Calculated properties

Hf₄ZrC₅ (I4/mmm) | PET-OMat-S (machine-learned potential) | lowest optical phonon at the zone centre (negative if imaginary): 86.51 cm⁻¹
Fe2GeSi (P-6m2) | MACE-MPA-0 (machine-learned potential) | energy of formation: -0.23 eV/atom
In3V3As8 (Pm) | DFT (PBE) | mean distance from the As site to its first shell of neighbours: 2.487 Å
Sm-123 (Ba₂SmCu₃O₇) | DFT (PBEsol) | volume: 13.1 Å³/atom; vs measured: volume = 13.57 Å³/atom (diffraction)
InGaO₃ (R3̄), [11̄00]–[112̄0] shear strain: +3.38% | DFT-LDA | mean electron mass: 0.16 m_e
TiSiO4 (C2) | r²SCAN+rVV10 | theoretical band gap: 4.24 eV
Pb₂RuSnO₆ (P4/mmm) | DFT (PBE) (remark: doubtful) | largest spin moment on one atom: 0.833 μB
Ag₂TaNbO₆ (R3) | hybrid DFT (HSE06) | theoretical smallest direct gap: 3.285 eV
MoW₃Se₆Te₂, two-dimensional crystal | DFT-LDA | theoretical smallest direct gap: 1.385 eV
Tl₂Ga₂SeTe₃ (Fmm2) | DFT (PBEsol) | energy of formation: -0.37 eV/atom
WMoSSe3 (Cm) | optB88-vdW (remark: doubtful: it includes the strain energy of another functional's geometry) | energy of formation: -0.68 eV/atom
WMoAl₁₀ (P312), -2% isotropic strain within the (0001) plane | DFT (PBEsol) | density of states within about 0.4 eV of the Fermi level: 0.189 states/eV per atom | energy relative to the unstrained cell: 11.91 meV/atom | mean in-plane stress, positive in tension: -6.478 GPa
hexagonal ZnTe (P6₃mc), -1.5% isotropic strain within the (0001) plane | DFT (PBEsol) (remark: doubtful) | mean electronic relative permittivity: 8.770 | long-wavelength refractive index (mean over directions): 2.961; vs measured: unstrained ZnTe (F-43m): electronic permittivity = 7.3 (optical dielectric constant); unstrained ZnTe (cubic, point group -43m, F-43m): refractive index = 3.06 (single crystal, at 589 nm)
Au (Fm-3m) | AM05 | volume: 16.9 Å³/atom; vs measured: volume = 16.96 Å³/atom (diffraction)
gamma-TiFeH₂ (Cmmm), -2.4% isotropic strain within the (001) plane | DFT (PBE) (remark: doubtful) | strain normal to the (001) plane: 1.848 %
hcp Ag (P6₃/mmc), -3% isotropic strain within the (0001) plane | revPBE+D3(BJ) | volume: 16.1 Å³/atom; vs measured: unstrained Ag (P63/mmc): volume = 17.81 Å³/atom (diffraction)